crystal & space group & theory & volume [Å³/atom] & measured \\
\hline
rhombohedral WNb$_{2}$Ba$_{4}$O$_{12}$ & R$\bar{3}$m, No. 166 & r2SCAN & 14.4 & - \\
orthorhombic CoP & - & r2SCAN & 11.3 & volume = 11.66 Å³/atom (diffraction) \\
orthorhombic VSrO$_{3}$Cl & Pnma, No. 62 & HSE06 & 15.6 & - \\
tetragonal Ta$_{5}$Ge$_{2}$As & I4/mcm, No. 140 & r2SCAN & 16.4 & - \\